Calculated properties

At the PET-MAD-S 1.6 (machine-learned potential) level, trigonal HfNbSi2C4 (P3m1) ([0001] axis strained uniaxially by +1.5%) shows an energy relative to the unstrained cell of 1.847 meV/atom and a uniaxial stress, positive in tension of 3.188 GPa. According to r2SCAN, cubic MnTe2 (Pa-3) (remark: doubtful) has a formation energy of -0.39 eV per atom. When it is measured, the formation enthalpy is -125 kJ/mol (at 298 K, from electromotive forces at 300–450 K).